First-principles data

With r2SCAN+D3(BJ), we obtain for AgHS (No. 39) a mean atomic volume of 18.1 Å³/atom.
Calculations on Co8RhIr (P3m1) with PBEsol yield a mean atomic volume of 11.3 Å³/atom.
With SCAN, we obtain for CdO (Fm-3m) (-3% uniaxial strain along [001]) a mean atomic volume of 13.0 Å³/atom. When unstrained CdO (Fm-3m) is measured, the volume is 12.94 Å³/atom (diffraction).
Calculations on CdMnOS (No. 59) (magnetic configuration: parallel) with LDA yield a mean atomic volume of 14.8 Å³/atom.
With rVV10, we obtain for BiAs7S12 (Pm) (-1.6% biaxial strain in the (010) plane) a mean atomic volume of 22.6 Å³/atom.
Calculations on ordered HgSe<sub>0.8</sub>Te<sub>0.2</sub> (No. 160) ((0001) in-plane biaxial strain of +1.5%) with PET-MAD-S 1.6 (machine-learned potential) yield a mean atomic volume of 31.4 Å³/atom.
Calculations on In3B2As5 (Imm2) with PET-OMAD-S (machine-learned potential) yield a mean atomic volume of 21.4 Å³/atom.
Calculations on Ga5Al2Sb7 (I-4m2) (-2.4% uniaxial strain along [001]) with PBEsol yield a mean atomic volume of 28.5 Å³/atom.
With SG4, we obtain for V<sub>9</sub>MoW (No. 8) (pressure: 3 GPa) a mean atomic volume of 13.3 Å³/atom.
Calculations on MgHf<sub>2</sub>Ni<sub>4</sub>Al (No. 149) with PET-OMat-S (machine-learned potential) yield a mean atomic volume of 14.8 Å³/atom.
With rev-vdW-DF2, we obtain for SiSe (No. 186) a mean atomic volume of 26.5 Å³/atom.
Calculations on YRhH<sub>6</sub> (No. 166) with r2SCAN yield a mean atomic volume of 8.2 Å³/atom.
With rigid-ion Morse (force field), we obtain for Ba3Ti2O7 (Imm2) (-3% biaxial strain in the (010) plane) a mean atomic volume of 13.8 Å³/atom.
With r2SCAN+rVV10, we obtain for ScPt<sub>3</sub>Ge (No. 99) a mean atomic volume of 18.0 Å³/atom.
Calculations on Ba<sub>2</sub>Bi<sub>2</sub>O<sub>7</sub> (No. 12) with PET-MAD-S 1.6 (machine-learned potential) yield a mean atomic volume of 21.6 Å³/atom.
With r2SCAN+rVV10, we obtain for GeClI (No. 62) a mean atomic volume of 30.2 Å³/atom.